Computed values

Task: estimate the GGA-PBEsol result for MnCoFe₄O₈ (F-43m) (remark: doubtful).
Answer: magnetic moment 0.86 Bohr magnetons per atom
When Co0.5Mn0.5Fe2O4 (Fd-3m) is measured, the saturation moment per atom is 0.53 μB (nanostructure, 4.2 K, VSM to 12 T).

Q: What does GGA-PBE give for the Si₅C₃Ge₂ (100) surface (C2) (11.4-Å-thick slab) (remark: doubtful: the cells may differ in a second way, such as a distortion that only some of them made, so their differences needn't come from the stated change)?
A: The E_vac − E_VBM is 4.53 eV.

Task: estimate the GGA-PBEsol result for a sheet of In6TeSe3S2 (remark: doubtful).
Answer: E_vac − E_VBM 6.13 eV

Q: What does HSE06@PBE give for the (11-20) surface plane of Al₂O₃ (aluminum(III) oxide) (R3m) (9.0-Å-thick slab)?
A: The computed smallest valence-to-conduction band gap at the same k-point is 5.228 eV.
Measurements on bulk Al2O3 (α (sapphire), R-3c) find a band gap of 8.8 eV.

Task: estimate the r²SCAN result for a substitutional Pb impurity at the Li site (Pb_Li) in LiCNS (P6₃mc) (1-in-8 replacement).
Answer: M_tot per cell 1 μB and maximum spin magnetic moment on a single atom 0.249 μB

Q: What does GGA-PBE give for ordered In₀.₇₅Al₀.₂₅N (Pmmm)?
A: The Hill-averaged shear modulus G_H is 107.4 GPa and the E_Hill is 267.7 GPa.

Q: What does rigid-ion Morse (force field) give for the ordered Mg₀.₅Zn₀.₅O (11-20) surface (P3m1) (4.9-Å-thick slab)?
A: The surface energy per unit area is 1.27 J/m^2.

Task: estimate the GGA-PBEsol result for ordered Cs₀.₇₅Rb₀.₂₅O (C2).
Answer: average volume per atom 24.5 Å³/atom

Q: What does GGA-PBEsol give for Hf₂ZrTiO₈ (P-42m)?
A: The static ε_r is 31.2.

Q: What does PW91 give for a substitutional In impurity at the Hf site (In_Hf) in MgHfN₂ (I-42d) (1-in-8 replacement)?
A: The M_tot per cell is 0.990 μB and the maximum spin magnetic moment on a single atom is 0.159 μB.

Q: What does GGA-PBE give for a neutral C vacancy (V_C) (site 4 of 8) in SiC₄ (R3m) (periodic cell with 40 atoms)?
A: The average outward movement of the atoms coordinating the defect site is 0.211 Å and the largest displacement of a host atom is 0.268 Å.

Task: estimate the GGA-PBEsol result for WMoO6 (P4/n).
Answer: E_f -2.11 eV/atom

Q: What does GGA-PBE give for SiGe₃N₄O₂ (P1)?
A: The average distance d_avg from Ge to the 4 nearest atoms is 1.831 Å.

Task: estimate the DFT-LDA result for the rhombohedral elemental bismuth (0001) surface (3.9-Å-thick slab).
Answer: computed smallest valence-to-conduction band gap at the same k-point 0.515 eV
As measured, bulk Bi (R-3m) has a smallest direct gap of 0.01 eV (semimetal, gap at L point, approximate).

Q: What does GGA-PBE give for a substitutional Ga impurity at the Si site (Ga_Si) in WSiGe (Cmmm) (1-in-12 replacement)?
A: The density of electronic states g(E) within roughly 0.4 eV on either side of the Fermi level is 0.202 states/eV per atom.

Task: estimate the PET-OMat-S+D3(BJ) (machine-learned potential) result for ordered InSb₀.₅As₀.₅ (P-4m2).
Answer: highest zone-center phonon frequency of the computed cell 197.6 cm-1 and mixing enthalpy with respect to F-43m InSb and F-43m InAs 15.74 meV per atom